Calculations on the Al<sub>6</sub>C<sub>3</sub>N<sub>2</sub> (0001) surface (space group R-3m, rhombohedral) with r2SCAN meta-GGA yield an ionisation energy of 4.8 eV.
With G0W0 from r2SCAN, we obtain for YBO<sub>3</sub> (space group R-3c, rhombohedral) a G0W0 Fermi surface complexity factor for holes of 4.8, a hole mass m<sub>h</sub> at the G_0W_0 level (min. over directions) of 1.88 m0, a one-shot GW effective mass of holes in the heaviest direction of 3.78 m0, an assured hole Fermi-surface complexity factor N<sub>v</sub>*K* at the G₀W₀ level of 4.8 and an assured hole density-of-states effective mass (G0W0) of 5.63 m0.
Calculations on La<sub>3</sub>FeO<sub>6</sub> (space group Cmc2<sub>1</sub>, orthorhombic) with r2SCAN+U (remark: without LO-TO splitting) yield a highest phonon wavenumber at q = 0 (without LO–TO splitting) of 638 cm⁻¹.
With r2SCANh, we obtain for SrGaTaO5 (space group C2/c) a calculated direct band gap of 5.15 eV, a calculated fundamental gap including spin–orbit effects of 5.04 eV, a calculated density of 6.40 g/cc and an energy relative to competing phases of -6 meV per atom.
Calculations on BiAsTeSe<sub>2</sub> (space group R3m, rhombohedral) with HSE06+D3 yield a calculated energy gap of 0.4 eV.
With r2SCAN meta-GGA, we obtain for KC<sub>2</sub>N<sub>3</sub> (space group P2<sub>1</sub>/c, monoclinic) a K<sub>0</sub> of 21 GPa.
With r2SCAN meta-GGA, we obtain for the ZnWN<sub>2</sub> (0001) surface (space group P6<sub>3</sub>/mmc, hexagonal) (remark: may be polar) a surface formation energy of 1.9 J m⁻².
With a fit to the RPA's screening (on r2SCAN's bands), we obtain for MgTe (space group F-43m) an inverse screening length of 1.09 Å⁻¹.
Calculations on FeAs<sub>2</sub>S<sub>4</sub> (space group Pnma, orthorhombic) with r2SCAN meta-GGA yield a calculated density of 3.79 g/cc, an energy relative to competing phases of 89 meV per atom and an atomisation energy per atom of 3.40 eV per atom.
With r2SCAN meta-GGA, we obtain for the SrPd<sub>8</sub>Cu<sub>4</sub> (210) surface (space group I4/mmm, tetragonal) a surface formation energy of 1.6 J m⁻².
Calculations on Ni<sub>2</sub>SiO<sub>4</sub> olivine with r2SCAN meta-GGA yield a maximum on-site magnetic moment of 1.67 Bohr magnetons, a saturation magnetisation μ_0M_s of 0.00 T and a magnetic energy difference ΔE = E<sub>other</sub> − E<sub>FM</sub> (lowest-energy other order) of -7 meV per magnetic atom. Experiment gives it an ordered moment of 2.08 μB (for Ni, 2 K, neutron powder diffraction).
Calculations on AlGeAs (space group R3m, rhombohedral) with r2SCAN meta-GGA yield a modulus of elasticity in shear of 47 GPa and a Young's modulus of 116 GPa.
Calculations on Ti<sub>2</sub>Si<sub>2</sub>O<sub>7</sub> (space group C2/m, monoclinic) with HSE06 hybrid DFT yield an atomic volume of 11 Å³ per atom.
Calculations on Sr<sub>2</sub>Au<sub>3</sub>In<sub>4</sub> (space group P-62m, hexagonal) with r2SCAN meta-GGA yield an E<sub>p</sub>,mid/E<sub>p</sub>,max of the three principal plasma energies of 0.50, a flat-surface solar absorptance of 35 %, a visible light transmission (VLT) at 10 nm film thickness of 23 %, a plasmonic figure of merit −ε′/ε″ at 633 nm of 0.22, a R(633 nm) of 58 % and a 633 nm reflectivity contrast between light polarizations of 2 points.
With r2SCAN meta-GGA, we obtain for the YMg<sub>4</sub>Pd (101) surface (space group Pmma, orthorhombic) a vacuum work function of 3.3 eV.
With r2SCAN+rVV10, we obtain for La<sub>3</sub>CuN<sub>3</sub> (space group P4/mmm, tetragonal) a calculated density of 7.06 g/cc, an energy relative to competing phases of 27 meV per atom, an atomisation energy per atom of 5.80 eV per atom and an electronic density of states at the Fermi level N(E<sub>F</sub>) of 0.19 per eV per atom.
Calculations on Cu<sub>2</sub>BeSnTe<sub>4</sub> (space group I-4, tetragonal) with r2SCAN's bands fitted to HSE06's (with spin-orbit coupling) yield a bandgap of the input band structure (HSE06 with SOC) of 0.56 eV.
Calculations on ordered In<sub>0.5</sub>Ga<sub>0.5</sub>As<sub>0.5</sub>P<sub>0.5</sub> (space group R3m, rhombohedral) with r2SCAN meta-GGA yield a κ<sub>lat</sub> along the a axis at 300 K from the phonon Boltzmann equation in r2SCAN of 21.77 W m⁻¹ K⁻¹, a κ<sub>L</sub> along b at 300 K (r2SCAN, phonon BTE) of 21.77 W m⁻¹ K⁻¹, a lattice thermal conductivity κ<sub>L</sub> in the c direction at 300 K from the phonon BTE with the r2SCAN functional of 21.10 W m⁻¹ K⁻¹, a phonon mean free path at 50% cumulative lattice thermal conductivity at 300 K (BTE, r2SCAN) of 283.4 nm, a κ<sub>L</sub> (avg., isotopically pure, 300 K, r2SCAN-BTE) of 21.73 W m⁻¹ K⁻¹ and a proportion of heat-carrying phonon scattering due to four-phonon interactions in an r2SCAN BTE calculation at 300 K of 13.0 %.
Calculations on RbAs (space group P2<sub>1</sub>2<sub>1</sub>2<sub>1</sub>, orthorhombic) with HSE06 hybrid DFT yield a calculated energy gap of 1.2 eV.
Calculations on Zr<sub>3</sub>PdC (space group Cmcm, orthorhombic) (temperature: 300, mass of: C, mass: 36.0) with Boltzmann equation in the hybrid HSE06, with C's mass set to 36 yield a mean frequency-normalised phonon broadening at 300 K from HSE06 Boltzmann transport with one element's atomic mass artificially changed of 0.62 %, a wave-like tunneling fraction of κ<sub>L</sub> at 300 K from the HSE06 Boltzmann transport equation with one element's atomic mass altered of 1.47 %, a four-phonon scattering fraction for heat-carrying phonons at 300 K (BTE, HSE06, one element's mass changed) of 4.0 % and a phonon mean free path at 50% cumulative lattice thermal conductivity at 300 K (BTE, HSE06, one element's mass changed) of 25.6 nm.
Calculations on ordered BeSn<sub>0.5</sub>Ge<sub>0.5</sub>Sb<sub>2</sub> (space group I-4, tetragonal) with r2SCAN meta-GGA yield a κ<sub>lat</sub> along the a axis at 300 K from the phonon Boltzmann equation in r2SCAN of 23.28 W m⁻¹ K⁻¹, a κ<sub>L</sub> along b at 300 K (r2SCAN, phonon BTE) of 23.28 W m⁻¹ K⁻¹, a lattice thermal conductivity κ<sub>L</sub> in the c direction at 300 K from the phonon BTE with the r2SCAN functional of 21.34 W m⁻¹ K⁻¹, a phonon mean free path at 50% cumulative lattice thermal conductivity at 300 K (BTE, r2SCAN) of 430.6 nm, a κ<sub>L</sub> (avg., isotopically pure, 300 K, r2SCAN-BTE) of 23.37 W m⁻¹ K⁻¹ and a proportion of heat-carrying phonon scattering due to four-phonon interactions in an r2SCAN BTE calculation at 300 K of 6.7 %.
Calculations on CaCuV<sub>2</sub>O<sub>7</sub> (space group P2<sub>1</sub>/c, monoclinic) with r2SCAN+U yield a formation energy per atom of -2.3 eV per atom.
With r2SCAN+rVV10, we obtain for SiTe (space group Cmc21) a calculated density of 4.51 g/cc, an energy relative to competing phases of 58 meV per atom and an atomisation energy per atom of 3.68 eV per atom.
Calculations on MgHg<sub>2</sub>Se<sub>2</sub>S (space group Cmc2<sub>1</sub>, orthorhombic) (temperature: 300) with DFT (PBEsol) yield a lattice thermal conductivity along the most conductive direction at 300 K from the Boltzmann transport equation with PBEsol of 0.87 W m⁻¹ K⁻¹, an average lattice thermal conductivity of the isotopically pure crystal at 300 K (BTE, PBEsol) of 0.71 W m⁻¹ K⁻¹, a relative contribution of four-phonon processes to the scattering of heat-carrying modes at 300 K, from the Boltzmann transport equation with the PBEsol functional of 40.6 %, a phonon mean free path at 50% cumulative lattice thermal conductivity at 300 K (BTE, PBEsol) of 35.0 nm, an a-axis lattice thermal conductivity at 300 K (BTE, PBEsol) of 0.62 W m⁻¹ K⁻¹ and a κ<sub>L</sub> along b at 300 K (BTE, PBEsol) of 0.62 W m⁻¹ K⁻¹.